PbSbS2Br (space group C2/m), (100) surface, 20.5 Å film; DFT (r2SCAN); electron affinity 4.27 eV
orthorhombic WTiO₅ (space group Pmn2₁), (100) surface plane, t_film = 7.6 Å; WC; electron affinity 4.98 eV
InGaSe2 (space group P-3m1), sheet, 2 layers; PBE+D3(BJ) (remark: doubtful); electron affinity 4.73 eV
zincblende gallium phosphide, (110) surface plane, t_film = 7.7 Å; DFT (r2SCAN); electron affinity 4.15 eV [experiment: electron affinity 3.74 eV ((110) face, photoemission ionisation energy less the band gap)]
hexagonal LiMgP (space group P6̄2m), (101̄0) surface plane, t_film = 11.3 Å; RPBE; electron affinity 2.96 eV
monoclinic AlScIn₂N₄ (space group Cm), (010) surface plane, t_film = 8.6 Å; DFT (r2SCAN); electron affinity 3.62 eV
hexagonal boron nitride (space group P6̄m2), 2D slab, 3-layer-thick film; HSE06@PBE; electron affinity 0.86 eV [experiment: BN (cubic, F-43m): electron affinity -0.3 eV]
trigonal AlB₂P₃ (space group P3m1), (112̄0) surface plane, t_film = 8.5 Å; DFT-PBE; electron affinity 4.70 eV
MgZn2O3 (space group Imm2), (010) surface, 19.6 Å film; PBE+D3; electron affinity 4.58 eV
trigonal MoSSe (space group P3̄m1), 2D slab, 5-layer-thick film; SCAN (remark: doubtful); electron affinity 3.99 eV
rhombohedral NbTaLi₂O₆ (space group R3̄), (112̄0) surface plane, t_film = 5.2 Å; HSE06@PBE (remark: doubtful: the cells may differ in a second way, such as a distortion that only some of them made, so their differences needn't come from the stated change); electron affinity 2.28 eV
alpha-cristobalite silica, (100) surface plane, t_film = 5.1 Å; DFT-PBE; electron affinity 2.93 eV [experiment: SiO2 (phase not stated): electron affinity 0.9 eV]
monoclinic Sn₅MgO₆ (space group Cm), 2D slab, 1L; DFT (LDA) (remark: doubtful); electron affinity 3.02 eV
rocksalt magnesium oxide, (001) surface plane, t_film = 12.7 Å; DFT (r2SCAN); electron affinity 1.24 eV [experiment: MgO (Fm-3m): electron affinity 1 eV]
tetragonal Mg₂SO (space group P4/mmm), (110) surface plane, t_film = 14.6 Å; DFT-PBE; electron affinity 2.67 eV
monoclinic VNbO₅ (space group Cm), (010) surface plane, t_film = 3.7 Å; r²SCAN+D3(BJ)-ATM; electron affinity 4.52 eV
β-silicon nitride, (0001) surface plane, t_film = 4.4 Å; DFT (r2SCAN); electron affinity 4.46 eV [experiment: Si3N4 (amorphous): electron affinity 2.1 eV]
zincblende cadmium sulfide (space group F4̄3m), (110) surface plane, t_film = 12.5 Å; PBE0@PBE; electron affinity 3.87 eV [experiment: CdS (P63mc): electron affinity 432 kJ/mol (300 K)]
InBP2 (space group R3m), (11-20) surface, 3.6 Å film; PBE+D3(BJ); electron affinity 4.17 eV
SrZnPF, (100) film, about 8 Å thick, with Cd for the outermost Zn; DFT-PBE; electron affinity 3.05 eV
theta-alumina, (001) surface plane, t_film = 5.5 Å; DFT-PBE; electron affinity 3.57 eV [experiment: Al2O3 (phase not stated): electron affinity 1.92 eV]
zincblende SiGe (space group F4̄3m), (110) surface plane, H-passivated thin film, t = 7.9 Å; BLYP; electron affinity 3.13 eV
tetragonal In₃P₂Sb (space group I4̄m2), (100) surface plane, t_film = 6.5 Å; DFT-PBEsol; electron affinity 4.66 eV
karrooite (magnesium dititanate), (001) surface plane, t_film = 5.0 Å; DFT-PBEsol; electron affinity 3.23 eV
Mg5ZnO6 (space group Cmmm), (010) surface, 12.7 Å film; DFT-PBEsol; electron affinity 1.97 eV
GeSiO4 (space group P21/c), (010) surface, 4.3 Å film; HSE06@PBE; electron affinity 5.08 eV
rhombohedral ZnMgO₂ (space group R3̄m), (112̄0) surface plane, t_film = 4.5 Å; DFT-PBEsol; electron affinity 4.07 eV
monoclinic CuTe₂Cl (space group P2₁/c), 2D slab, 1L; PBE+D3(BJ); electron affinity 4.16 eV
α-germanium monosulfide, 2D slab, 2-layer-thick film; optB86b-vdW; electron affinity 3.59 eV [experiment: GeS (Pnma): electron affinity 4.11 eV (photoemission ionisation energy minus band gap)]
AlGa2As3 (space group P3m1), (11-20) surface, 10.0 Å film; DFT-PBEsol; electron affinity 4.41 eV
ScBiSSeTe, neutral Se vacancy (next to 2 Bi and 1 Sc) in a sheet, 20-atom cell; hybrid DFT (HSE06) (remark: doubtful); electron affinity 4.56 eV
indium phosphide, film with its surfaces parallel to the (110) planes, thickness ≈ 10 Å, Sb substituted for the outermost P; PBE+D4; electron affinity 3.92 eV